Computed values

Q: What does r2SCAN+rVV10 give for V2MnK2O7 in P-421m?
A: The average volume per atom is 16.5 Å3/atom.

Task: estimate the r²SCAN result for Al5CuRe8 in P4/mmm.
Answer: average volume per atom 14.0 Å3/atom

Task: estimate the r²SCAN result for Ni2Nb7Sc in P4/mmm.
Answer: average volume per atom 16.8 Å3/atom

Q: What does r²SCAN give for PbTl2Rb2O6 in C2/m?
A: The average volume per atom is 18.1 Å3/atom.

Q: What does r²SCAN give for V3SiN in Cmcm?
A: The average volume per atom is 11.2 Å3/atom.

Q: What does r²SCAN give for corundum-type Ta2Mg4O9?
A: The average volume per atom is 10.8 Å3/atom.
In experiments on it, the volume is 10.82 Å³/atom (diffraction).

Q: What does r2SCAN+rVV10 give for PtRaH3 in C2/c?
A: The average volume per atom is 15.8 Å3/atom.

Task: estimate the r²SCAN result for Hf4C3S in P63/mmc.
Answer: average volume per atom 13.7 Å3/atom